Q: What does DFT-PBEsol give for a (112)-oriented ThCu2Ge2 surface [I4/mmm, tetragonal]?
A: The specific surface energy is 1.35 J/m2.

Q: What does r2SCAN with independent particles and HSE06's gap, where absorption reaches 1 per μm give for stannite CuZn2GaSe4 (gap: HSE06, wavelength: 589, thickness: 500)?
A: The threshold energy hν for an absorption coefficient of 1 per micron is 1.84 eV.

Task: estimate the DFT (r2SCAN) result for orthorhombic perovskite LaInO3.
Answer: high-frequency dielectric constant 4.48, lowest zone-centre optical mode frequency 75 cm-1 and top of the phonon spectrum at Γ with the LO–TO correction applied 611 cm-1

Task: estimate the HSE06, as a correction to r2SCAN+rVV10 result for the (001) surface of HfGeO4 [I41/a].
Answer: ionisation potential at the HSE06 level 8.85 eV and EA (HSE06) 2.60 eV

Task: estimate the DFT (r2SCAN) result for Sr2TiPt7P3 [I-4m2].
Answer: ρ 12.26 g/cm^3, energy above the lowest-energy combination of other phases -2 meV atom⁻¹, atomisation energy per atom 5.49 eV per atom and density of states at the Fermi level 0.42 per eV per atom

Q: What does r2SCAN+rVV10 give for Pd5Se8 [F-43m, cubic]?
A: The rigidity modulus is 13 GPa and the Young's modulus E is 37 GPa.

Q: What does DFT (r2SCAN) give for a neutral missing Sr atom in SrAcRh [Pmmn, orthorhombic] (in the strontium-rich limit)?
A: The formation energy E_f is 1.85 eV.

In experiments on CdV2O4 (Fd-3m), the density is 5.5 g/cm³.
Task: estimate the DFT (r2SCAN) result for CdV2O4 [Fd-3m, cubic].
Answer: ρ 5.64 g/cm^3, energy above the lowest-energy combination of other phases 33 meV atom⁻¹ and atomisation energy per atom 5.37 eV per atom

Task: estimate the r2SCAN+rVV10 result for CaAl(HAsO4)(AsO4)·2H2O [P21, monoclinic].
Answer: magnetization M 0.00 Bohr magnetons per atom

Task: estimate the DFT (r2SCAN) result for Mn3Al2Ge [Cmmm].
Answer: γ (most stable face and termination) 0.79 J/m2 and work function of the most stable termination of the lowest-energy surface 4.18 eV

Task: estimate the DFT (r2SCAN) result for a (11-23)-oriented La2In surface [P-6m2, hexagonal].
Answer: specific surface energy 0.86 J/m2

Task: estimate the RPA, on RPBE's structures result for a (001)-oriented SrPd5Sb3 surface [Cmcm, orthorhombic].
Answer: ΔE_H* (RPA) -0.49 eV

Task: estimate the r2SCAN+rVV10 result for a (110)-oriented chalcopyrite ZnSnAs2 surface.
Answer: specific surface energy 0.80 J/m2

In the lab, HfSnS3 (Pnma) shows a density of 5.578 g/cm³ (orthorhombic, calculated from X-ray cell).
Q: What does r2SCAN+rVV10 give for HfSnS3 [Pnma, orthorhombic]?
A: The ρ is 5.52 g/cm^3, the energy above the lowest-energy combination of other phases is -12 meV atom⁻¹ and the atomisation energy per atom is 5.18 eV per atom.

Task: estimate the DFT (r2SCAN) result for InGaAl2O6 [Pna21, orthorhombic].
Answer: cell volume per atom 10.3 Å³/atom

Q: What does the RPA on formation and cohesion (on r2SCAN's orbitals) give for GeTe2 [I-42d, tetragonal]?
A: The formation energy E_f at the RPA level is -0.02 eV per atom and the cohesive energy in the random-phase approximation is 2.79 eV per atom.

Task: estimate the DFT (r2SCAN) result for Sr6In2N [Fm-3m].
Answer: formation energy -0.53 eV per atom

Task: estimate the an optimally tuned hybrid (PBE-based) result for Ca3GeBr2 [Immm, orthorhombic].
Answer: tuned SR EXX fraction 22.9 % and WF spread Ω for the orbital used to tune the hybrid 5.24 Å²

Task: estimate the DFT (r2SCAN) result for La3Ga5ZrO14 [P321].
Answer: ρ 5.82 g/cm^3, energy above the lowest-energy combination of other phases 4 meV atom⁻¹ and atomisation energy per atom 5.98 eV per atom

Q: What does DFT (r2SCAN) give for Pt as a dilute alloying solute in Nb2C [P-3m1, trigonal]?
A: The solution energy of Pt is 1.21 eV, the ΔH_sol(Pt) at saturation is 2.38 eV and the ΔV_rel(Pt) is -3.3 Å³.

Q: What does r2SCAN+rVV10 give for Gd2NBr2 [P-3m1, trigonal]?
A: The barrier height for layer gliding is 1.10 meV Å⁻².

Task: estimate the r2SCAN+rVV10 result for La2Al2Ge3 [C2/m, monoclinic].
Answer: cell volume per atom 23.6 Å³/atom

Q: What does an optimally tuned hybrid with spin-orbit coupling give for Ba7SrTi8O24 [I4mm, tetragonal]?
A: The calculated E_gap is 3.59 eV.

Q: What does derived from HSE06, and from the study of self-trapping (r2SCAN, with the carrier's self-interaction removed), with any spin-orbit correction give for Sm2O2Te [I4/mmm, tetragonal] (remark: 4f levels left out)?
A: The calculated energy gap, corrected for any spin-orbit coupling, minus the depth of the self-trapped hole (STH) state measured from the VBM is 1.38 eV.

Task: estimate the r2SCAN, against HSE06's band edges result for Hf on Nb's site in Li8TaNb7O24 [R3].
Answer: energy of the defect's acceptor level (E_VBM = 0) 1.06 eV, depth ΔE of the deepest defect level from the closer of Ec and Ev 1.06 eV, defect luminescence band maximum 2.67 eV and classical energy barrier to non-radiative capture at the defect 1.37 eV

Task: estimate the DFT (r2SCAN) result for a (331)-oriented ordered CoSn0.0625Si0.9375 surface [Fm-3m, cubic].
Answer: specific surface energy 1.09 J/m2

Task: estimate the HSE06 with spin-orbit coupling where it matters, over all directions result for GaAl2N3 [Cm].
Answer: conduction-band effective mass 0.28 m_0

Q: What does r2SCAN+rVV10 give for YAgTe2 [C2/m]?
A: The magnetization M is 0.00 Bohr magnetons per atom.

Q: What does DFT (r2SCAN) give for LiGdZn2Ge2 [P63/mmc, hexagonal]?
A: The cell volume per atom is 17.8 Å³/atom.

When CsCu5S3 (Pmma) is measured, the band gap is 1.41 eV (UV-vis diffuse reflectance).
Q: What does hybrid DFT (HSE06) give for CsCu5S3 [Pmma]?
A: The calculated E_gap is 1.18 eV.

Task: estimate the DFT (r2SCAN) result for Sr8Y3Cu8InNb4O32 [P1].
Answer: formation energy -2.52 eV per atom

Task: estimate the hybrid DFT (HSE06) result for Zn3W2O9 [P21/m, monoclinic].
Answer: cell volume per atom 15.2 Å³/atom